Task: estimate the DFT (LDA) result for a nickel atom occupying a germanium lattice site in α-quartz GeO2 (1 in 9) (remark: doubtful: it includes the strain energy of another functional's geometry).
Answer: energy of substitution 5.6 eV

Q: What does r2SCAN+D3(BJ) give for a sheet of NbTi2Sn2S10 in C2/m (1 layer)?
A: The cleavage energy is 0.4 J/m².

Measurements on undoped B3Si (Imma) find a band gap of 2.0 eV (diffuse reflectance).
Q: What does HISS give for Se substituting for Si (site 1 of 2) in B3Si in Imma (1 in 16) (remark: doubtful: the cell isn't fully relaxed)?
A: The theoretical widest band gap in the vicinity of the Fermi level is 1.953 eV and the theoretical HOMO-LUMO gap is 1.953 eV.

Q: What does DFT-PBEsol give for cubic TiMnIrSn in F-43m, #216?
A: The arithmetic mean of the Voigt and Reuss shear moduli is 102.9 GPa, the modulus of elasticity (Hill average) is 267.1 GPa, the second-order elastic constant C11 is 346.8 GPa, the second-order elastic constant C12 is 157.4 GPa and the second-order elastic constant C44 is 108.8 GPa.

Q: What does DFT-r2SCAN give for the rhombohedral Hf2AlN(11-20) surface in R-3m, #166 (9.5 Å film)?
A: The ⟨d_NN⟩ is 2.348 angstrom, the slab thickness d between the centres of the outermost atoms is 7.911 angstrom and the closest atom–atom distance is 2.096 angstrom.

Q: What does DFT-r2SCAN give for Se substituting for O in delafossite AgAlO2 in R-3m (1 in 26)?
A: The length of lattice vector a is 2.906 angstrom, the cell length c is 18.69 angstrom, the mean dopant–neighbour distance over the 4 closest atoms is 2.348 angstrom and the relative change in mean atomic volume is 3.468 %.

Q: What does HISS give for a two-dimensional (2D) nanosheet of monoclinic Hf3Ti2S10 in C2/m, #12 (1 layer)?
A: The EA is 5.4 eV.

Q: What does r2SCAN+D3(BJ)-ATM give for a phosphorus atom occupying a selenium lattice site (site 2 of 3) in monoclinic Hf4S3Se3Te2 in Cm, #8 (1 in 6)?
A: The DOS within ~0.4 eV of E_F is 0.150 states/eV per atom.

Task: estimate the DFT-HSE06 result for an indium atom occupying an aluminum lattice site in cubic AgAl in Fd-3m, #227 (1 in 16).
Answer: DOS within ~0.4 eV of E_F 0.308 states/eV per atom

Task: estimate the DFT-r2SCAN result for the rhombohedral Ba2N(10-11) surface in R-3m, #166 (10.1 Å film).
Answer: DOS within ~0.2 eV of E_F 0.459 states/eV per atom

In the lab, Pd3Fe (Pm-3m) shows an ordered moment of 2.72 μB (Cu3Au type, for Fe, ordered state).
Task: estimate the DFT-r2SCAN result for L12 Pd3Fe.
Answer: DOS within ~0.4 eV of E_F 0.729 states/eV per atom, spin polarization near the Fermi level -48.82 % and maximum atom-resolved spin moment 3.487 μ_B

Q: What does MACE-MPA-0 (machine-learned potential) give for rhombohedral Pb5S3Te2 in R-3m, #166?
A: The formation energy is -0.5 eV per atom.

Q: What does DFT-HSE06 give for a neutral vacant gallium site in tetragonal SrRh2Ga2 in I4/mmm, #139 (25-atom cell, from the pure elements) (remark: doubtful: it includes the strain energy of another functional's geometry)?
A: The E_form is 3.0 eV.

Task: estimate the DFT-r2SCAN result for rhombohedral KRbSn2S3 in R-3m, #166 (remark: doubtful).
Answer: hole eff. mass (directional harmonic avg.) 0.345 m0

Q: What does r2SCAN+D3(BJ) give for Lu substituting for Y in Ba2YB2O6Cl in P21/m (1 in 4) (remark: doubtful: it includes the strain energy of another functional's geometry)?
A: The energy of substitution is 0.2 eV.

Task: estimate the PET-OMat-S (machine-learned potential) result for Nb3MoN4 in P-6m2.
Answer: incompressibility 320 GPa